DFT results

Q: What does r2SCAN+rVV10 give for Heusler GaNi2Sc?
A: The DOS near EF (about ±0.4 eV) is 0.630 states/eV per atom.

Q: What does r2SCAN give for a neutral O vacancy (next to 1 Mg and 5 Zn) in MgZnO2 (space group P2/m) (32-atom cell, from the pure elements)?
A: The formation energy is 5.00 eV.

Task: estimate the G0W0+BSE result for spinel magnesium orthogermanate.
Answer: n(589 nm) with excitonic effects 1.720
Experimentally, it has a refractive index of 1.769 (powder, at 589 nm, grain immersion in white light).

Task: estimate the optB88-vdW result for the point defect H_i^× in HfSeTe (space group C2/m, No. 12) (36-site supercell, all Δμ = 0 relative to the elemental phases) (remark: doubtful: it includes the strain energy of another functional's geometry).
Answer: formation energy 1.08 eV